DFT results

Hf4PtPd (P4/mmm) by PET-OMAD-S (machine-learned potential) => Hill-averaged shear modulus GH 50.04 GPa, polycrystalline Young's modulus (Hill) 134.1 GPa, C11 208.8 GPa, C12 108.3 GPa, C13 124.8 GPa, C33 142.5 GPa
Ir2RhZn (Pmm2) by DFT (LDA) => mean density of states in a window of roughly ±0.2 eV centred on EF 0.892 states/eV per atom, mean Fermi velocity ⟨vF⟩ 3.359 10⁵ m/s
CuMo (P63/mmc, #194) by TM => E_f 1.08 eV per atom
ordered In0.4Ga0.6Sb (I-4m2, #119) by r²SCANh => cell volume per atom 31.0 A^3/atom
8H-carborundum by DFT-r2SCAN => cell volume per atom 10.3 A^3/atom; vs measured: volume = 10.34 Å³/atom (8-layer polytype, diffraction)
Heusler AlCo2Ta by DFT-HSE06 => theoretical band gap 0.00 eV
Cs2NaTaSe4 (I-42m) by LDA+SOC => cell volume per atom 31.9 A^3/atom
scandium sesquiselenide (P21/m, #11) by SCAN+rVV10 => reciprocal of the direction-averaged inverse hole effective mass 0.503 m_0
Cu3PtCa2 (R-3m, #166) by DFT-PBEsol => frequency of the lowest Γ-point optical mode (negative values denote imaginary frequencies) 115.6 1/cm, ρph(300 K) in the ab plane 19.58 μΩ·cm, phonon-induced electrical resistivity in the c direction at 300 K 23.96 μΩ·cm, electron-phonon coupling constant λ 0.299, average distance an electron travels between collisions at 300 K 8.965 nm
Cu6Pt3Ni2Co (C2/m, #12) by DFT-r2SCAN => net magnetization 0.23 μB/atom
beta-MnNi, +4.5% uniaxial strain parallel to [001] by r²SCAN+SOC => net magnetization 2.34 μB/atom
Cd6S2Te3Se (Cm, #8) by PET-MAD-S 1.6 (machine-learned potential) => Hill-averaged shear modulus GH 14.12 GPa, polycrystalline Young's modulus (Hill) 38.32 GPa, largest normal-mode wavenumber at the simulation cell's Brillouin-zone center 260.9 1/cm, energy of mixing ΔE_mix (reference states: Cd3STe2 and Cd3SSe2, both in space group P3m1) 4.344 meV per atom, polycrystalline Poisson's ratio ν (Hill average) 0.357, longitudinal wave velocity of the polycrystalline aggregate 3.421 km/s
LiLa2FeO6 (R-3) by DFT-r2SCAN (remark: not the ground state) => cell volume per atom 11.2 A^3/atom
ordered In0.75Al0.25P (Pm, #6) by revPBE0 => theoretical band gap 2.63 eV; vs measured: In0.75Al0.25P (alloy, P63mc): band gap = 2.05 eV (nanostructure, 300 K, cathodoluminescence)
MnCuYGe2 (I-4m2, #119), +0.75% uniaxial strain parallel to [110] by r²SCAN+rVV10 => mean density of states in a window of roughly ±0.2 eV centred on EF 0.398 states/eV per atom, near-EF spin polarization -36.15 %, largest single-site spin moment (m_max) 3.626 μ_B, strain energy per atom 0.406 meV per atom, uniaxial tensile stress (negative in compression) 1.016 GPa
cesium hexafluoroaurate(V) (R-3, #148), biaxial ε∥ = -3%, (10-10) plane by vdW-DF-C09 => cell volume per atom 15.2 A^3/atom
Fe3Co2 (Fmmm) by DFT-HSE06 => mean density of states in a window of roughly ±0.4 eV centred on EF 0.311 states/eV per atom, near-EF spin polarization -30.92 %, largest single-site spin moment (m_max) 3.101 μ_B
ilmenite-type sodium metaniobate (R-3, #148) by DFT-r2SCAN => density 4.251 g/cm³, mean NN distance 1.983 angstrom, lattice constant a 5.342 angstrom, c-axis length 15.54 angstrom, average distance from the Na site to its 6 nearest neighbors 2.401 angstrom; vs measured: a = 5.335, c = 15.611 Å (diffraction); NaNbO3 (orthorhombic, Pbcm): density = 4.55 g/cm³
CsKRbLaI6 (R3) by DFT-HSE06 => largest normal-mode wavenumber at the simulation cell's Brillouin-zone center 130.2 1/cm, energy of mixing ΔE_mix (reference states: CsRb2LaI6 and CsK2LaI6, both in space group R3) -1.390 meV per atom
AuRb3CsICl2 (Pm, #6) by DFT-r2SCAN (remark: doubtful) => reciprocal of the direction-averaged inverse hole effective mass 2.116 m_0
ZnMg4S3Se2 (R3m, #160), biaxial ε∥ = -0.5%, (0001) plane by DFT-PBEsol => cell volume per atom 23.1 A^3/atom
SiC3O8 (C2, #5) by DFT-r2SCAN => cell volume per atom 8.6 A^3/atom
MoHf2SiC4 (P3m1, #156) by optB88-vdW => cell volume per atom 13.8 A^3/atom
VW2 (I4/mmm), +3% shear strain between [001] and [110] by TM => mean density of states in a window of roughly ±0.2 eV centred on EF 0.466 states/eV per atom, mean Fermi velocity ⟨vF⟩ 6.515 10⁵ m/s, strain energy per atom 4.094 meV per atom, shear stress 3.160 GPa
hcp gold, +0.5% uniaxial strain parallel to [11-20] by DFT-r2SCAN (remark: without LO-TO splitting) => highest optical phonon frequency at Γ 134 1/cm
Sc2ZrS4 (Cmmm) by DFT-PBEsol (remark: without LO-TO splitting) => highest optical phonon frequency at Γ 349 1/cm
AlIn4AsP4 (R3m, #160) by SOGGA => conduction-band effective mass 0.06 m_0
Co8AgPd (C2/m) by DFT-HSE06 (remark: doubtful: the cell isn't fully relaxed) => mean density of states in a window of roughly ±0.4 eV centred on EF 0.360 states/eV per atom, near-EF spin polarization -38.43 %, largest single-site spin moment (m_max) 2.311 μ_B
ZrTi2AgN (P4/mmm), +2% uniaxial strain along [110], other dimensions held by DFT-r2SCAN => theoretical band gap 0.00 eV
TaZrS4 (Cm, #8) by rVV10 => bulk modulus K 47 GPa
Be2Hg2SSe3 (P3m1, #156) by DFT-PBEsol => frequency of the lowest Γ-point optical mode (negative values denote imaginary frequencies) 13.92 1/cm
MgNa2C2O6 (R-3m, #166) by EV93 => theoretical smallest valence-to-conduction band gap at the same k-point 3.922 eV